Simulation summary

At the PBE level, AlInP2 (P-4m2) (+0.5% [110] uniaxial strain) shows an atomic volume of 23.4 A^3/atom.
According to PBEsol, NbTiO4 (Pmma) (-1.5% [010] uniaxial strain) has an atomic volume of 17.9 A^3/atom.
According to r2SCAN, IrRhCu6 (P-6m2) has an atomic volume of 12.2 A^3/atom.
Experiment gives unstrained AlN (P63mc) a volume of 10.43 Å³/atom (diffraction). At the PBE+D3 level, zinc-blende aluminum nitride (-1.6% biaxial strain parallel to (110)) shows an atomic volume of 10.2 A^3/atom.
At the PET-OMat-S (machine-learned potential) level, ZrHfN2 (P-6m2) shows an atomic volume of 11.9 A^3/atom.
Experiment gives unstrained In2Ge2O7 (C2/m) a volume of 12.73 Å³/atom (300 K, diffraction). According to PET-OMAD-S (machine-learned potential), thortveitite-type indium germanate (-1.5% [001] uniaxial strain) has an atomic volume of 13.0 A^3/atom.
According to PET-MAD-S 1.6 (machine-learned potential), AlCuAgPt (Pmmm) has an atomic volume of 14.4 A^3/atom.
At the SevenNet-l3i5 (machine-learned potential) level, CoMn (P-6m2) shows an atomic volume of 10.3 A^3/atom.
At the PET-MAD-S 1.6 (machine-learned potential) level, Ga2AlP3 (I-4m2) shows an atomic volume of 20.3 A^3/atom.
At the rSCAN level, Nb2Hf3O10 (I4/mmm) shows an atomic volume of 10.6 A^3/atom.
At the PBE+D3(BJ) level, AlInAsSb (Pmm2) shows an atomic volume of 28.4 A^3/atom.
At the LDA level, VNbTi2O8 (C2/m) (P = 6 GPa) shows an atomic volume of 10.1 A^3/atom.